First-principles data

formula  space group  case  functional  remark  result  expt.
TaNb2MoCo8  P3m1  Rh substituting for Co (site 2 of 4), 1 in 24  BEEF-vdW  -  density of states within about 0.4 eV of the Fermi level 1.463 states/eV per atom; spin polarisation near the Fermi level -6.68 %; net spin moment of the cell 10.14 μB; largest spin moment on one atom 0.835 μB  -
ZrPd2Al5  I4/mmm  (100) surface, 6.1 Å film  EAM (force field)  -  surface energy 1.15 J/m²  -
HfGe2Si3N8  R-3m  neutral N_i, calculated in a cell of 28 atoms  B3LYP  -  calculated widest gap near the Fermi level 1.577 eV; calculated gap between filled and empty levels 1.577 eV; net spin moment of the cell 0.999 μB; largest spin moment on one atom 0.410 μB  -
ordered Sn0.5Ge0.5Sb2Te4  Pm  two-dimensional structure, layer number N = 1  rVV10  doubtful  electron affinity 5.09 eV  -
ordered In0.75Ga0.25S  Cm  -  MACE-MPA-0+D3(BJ) (machine-learned potential)  -  shear modulus (Hill average) 21.27 GPa; Young's modulus (Hill average) 52.52 GPa; highest zone-centre vibration of the computed cell 319.5 cm⁻¹; energy of mixing from GaS and InS in the R-3m structure 20.46 meV/atom; Poisson's ratio (Hill average) 0.235  -
AlZr4N2  Cmcm  P_N, 25% P doping  HISS  -  density of states within about 0.4 eV of the Fermi level 0.304 states/eV per atom  -
V6Mo  -  (100) film, about 9 Å thick ({332} on the underlying cubic axes), with Ta for the outermost V  BEEF-vdW  -  density of states within about 0.2 eV of the Fermi level 1.335 states/eV per atom  -
Ba2Zn2Al  C2/m  (010) surface, 7.4 Å film  r²SCAN+SOC  -  work function 1.86 eV  -
SrKBr3  R-3  neutral V_Br, 30-atom supercell, referenced to the pure elements  GGA-PBEsol  -  formation energy 4.16 eV  -
Pd7MgSb2As2  C2/m  P_As, 1 in every 8 substituted  r²SCAN+rVV10+SOC  doubtful: it includes the strain energy of another functional's geometry  substitution energy -0.27 eV  -
Pd4Pt5Ru  P4/mmm  -  HSE  -  calculated band gap 0.00 eV  -
stannite Cu2HgGeS4  I-42m  Se substituting for Ge, 1 in 5  vdW-DF3-opt2  -  calculated widest gap near the Fermi level 0.241 eV; calculated gap between filled and empty levels 0.241 eV  undoped Cu2HgGeS4 (high-temperature orthorhombic, Pmn21): band gap = 1.6 eV
Cu2SrO4  I41/a  -  PBEsol+DMFT  -  largest lasting moment of a d shell in the paramagnet 0.000 μB; largest instantaneous moment of a d shell 0.834 μB  -
scheelite-type yttrium orthovanadate  I41/a  Au_V, 1 in every 4 substituted  HSE  doubtful: it includes the strain energy of another functional's geometry  substitution energy 13.44 eV  -
Ti3Se  P1  Te_Se, 1 in every 8 substituted  r²SCAN  -  density of states within about 0.4 eV of the Fermi level 0.781 states/eV per atom  -
Ga5Rh2  P-1  -  WC  -  density of states within about 0.4 eV of the Fermi level 0.226 states/eV per atom  -
Mn2Cr3V3  Pmmm  neutral Vac_V (site 2 of 3), calculated in a cell of 32 atoms  HSE  -  density of states within about 0.4 eV of the Fermi level 0.521 states/eV per atom  -
FeCa3N3  Cmcm  (110) facet, slab thickness = 12.8 Å  GGA-PBEsol  -  density of states within about 0.2 eV of the Fermi level 0.412 states/eV per atom; spin polarisation near the Fermi level -6.29 %; largest spin moment on one atom 1.673 μB  -
Ga3Bi  P63/mmc  (10-10) surface, 11.4 Å film  r²SCAN  -  work function 4.17 eV  -
CuAsTe3  Cmc21  -  MACE-MPA-0 (machine-learned potential)  without LO-TO splitting  highest zone-center phonon frequency 159 cm⁻¹  -
orthorhombic SrSnO3  Pnma  Cr substituting for Sn, 1 in 8  r²SCAN  -  lattice constant a 5.685 Å; lattice constant b 8.036 Å; lattice constant c 5.695 Å; mean distance from the doped site to its 6 nearest neighbours 1.955 Å; change in volume per atom -1.870 %  -
ZrBaN2  I-42d  C_N, 6.25% C doping  HSE  -  calculated widest gap near the Fermi level 1.488 eV; calculated gap between filled and empty levels 0.989 eV; net spin moment of the cell 1 μB; largest spin moment on one atom 0.303 μB  undoped ZrBaN2 (P4/nmm): band gap = 1.97 eV (polycrystal, optical absorption edge)
AgCo  P-3m1  -  r²SCAN+rVV10  -  formation energy 0.34 eV per atom  -
LaRhSb2  -  (100) film, about 13 Å thick (on the ordered crystal's own axes), with Lu for the outermost La  N12  -  density of states within about 0.2 eV of the Fermi level 0.712 states/eV per atom  -
HgO  P3221  -  B3LYP  -  calculated widest gap near the Fermi level 2.792 eV; calculated gap between filled and empty levels 2.792 eV  HgO (Pnma): band gap = 2.2 eV
ordered In0.75Al0.25As  P3m1  (11-20) facet, slab thickness = 6.3 Å  HSE  -  ionization potential 5.68 eV  -
Zr2InAl  I4/mmm  (100) surface, 8.6 Å film  optPBE-vdW  doubtful: it includes the strain energy of another functional's geometry  surface energy 1.40 J/m²  -
A15 tantalum metal  -  -  r²SCAN  -  volume 18.6 Å³ per atom  Ta (P-421m): volume = 18.41 Å³/atom (diffraction)
Cu4Pd5V  P4/mmm  (101) facet, slab thickness = 11.8 Å  r²SCAN  -  density of states within about 0.2 eV of the Fermi level 0.565 states/eV per atom; spin polarisation near the Fermi level 22.61 %; largest spin moment on one atom 1.915 μB  -
MgPbTeSe  P-1  -  GGA-PBEsol  -  volume 26.9 Å³ per atom  -
ZnCuLuAs2  P3m1  neutral V_Zn, calculated in a cell of 30 atoms  GGA-PBEsol  -  density of states within about 0.4 eV of the Fermi level 0.200 states/eV per atom  -
A15 niobium stannide  -  Ti_Sn, 1 in every 8 substituted  HSE  -  density of states within about 0.4 eV of the Fermi level 0.870 states/eV per atom  -